Zn5SeTe4 [I-4, No. 82] by PET-OMat-S+D3(BJ) (machine-learned potential) -> formation energy -0.43 eV/atom
Y3AlN4 [R-3m] by MACE-MPA-0 (machine-learned potential) -> formation energy -1.47 eV/atom
PbSnS2, two-dimensional crystal by GLLB-SC -> reciprocal of the direction-averaged inverse hole effective mass 0.439 m₀
PZT 50/50 [P4mm, No. 99], (100) biaxial strain, ε = -2% by DFT-PBEsol -> cell parameter along the c axis 4.179 Å, ρ 8.179 g/cm³, average nearest-neighbor distance ⟨d_NN⟩ 2.036 Å, shortest Zr–X distance (X in the first shell) 1.982 Å, distance from Zr to its farthest first-shell neighbor 2.197 Å, ε_⊥ (normal to the (100) plane) 1.427 %
ferroelectric lithium tantalate [R3c, No. 161] by DFT-PBE -> unit-cell parameter a 5.193 Å, cell parameter along the c axis 13.93 Å, ρ 7.226 g/cm³, average nearest-neighbor distance ⟨d_NN⟩ 1.956 Å, min. NN distance for Ta 1.929 Å; vs measured: a = 5.143, c = 13.756 Å (single crystal), density = 7.45 g/cm³ (3m, single crystal)
LiBrF [I4/mmm, No. 139] by DFT-PBEsol -> theoretical band gap 0.29 eV
BaB2ZrO6 [R-3, No. 148] by WC -> mean atomic volume 13.0 A^3/atom; vs measured: BaB2ZrO6 (R3c): volume = 13.07 Å³/atom (diffraction)
PtPdNi2Si4 [Pm, No. 6], (010) biaxial strain, ε = -1% by SevenNet-0 (machine-learned potential) -> mean atomic volume 13.8 A^3/atom
D022 TaAl3 [I4/mmm] by DFT-PBEsol -> mean atomic volume 15.6 A^3/atom; vs measured: volume = 15.75 Å³/atom (293 K, diffraction)
HfZr2N3 [P-3m1] by DFT-PBEsol -> mean atomic volume 11.6 A^3/atom
silver indium selenide [R3m, No. 160] by PET-MAD-S 1.6 (machine-learned potential) -> ΔE relative to I-42d 83.09 meV atom⁻¹
Sn2GeSiO8 [Pm], +1.5% biaxial strain in the (001) plane by DFT-PBEsol -> unit-cell parameter a 4.572 Å, length of lattice vector b 3.061 Å, cell parameter along the c axis 9.008 Å, ρ 6.141 g/cm³, average nearest-neighbor distance ⟨d_NN⟩ 1.905 Å, shortest Si–X distance (X in the first shell) 1.754 Å
Ge3C [C2/m, No. 12], +2% (010) biaxial strain, out-of-plane dimension fixed by DFT (LDA) -> mean density of states in a window of roughly ±0.2 eV centred on E_F 0.064 states/eV per atom
BaNb5VO16 [Amm2] by PBE+U -> unit-cell parameter a 3.881 Å, length of lattice vector b 10.55 Å, cell parameter along the c axis 15.19 Å
Ti3WGe3Si5 [P2, No. 3] by DFT-r2SCAN -> unit-cell parameter a 4.810 Å, length of lattice vector b 8.371 Å, cell parameter along the c axis 4.930 Å, ρ 6.567 g/cm³, average nearest-neighbor distance ⟨d_NN⟩ 2.549 Å, conventional unit cell angle β 119.1 deg
elpasolite cesium sodium indium chloride by DFT-PBEsol -> unit-cell parameter a 10.49 Å, ρ 3.542 g/cm³, average nearest-neighbor distance ⟨d_NN⟩ 2.774 Å; vs measured: a = 10.53 Å (cubic double perovskite, 300 K, powder X-ray diffraction refinement)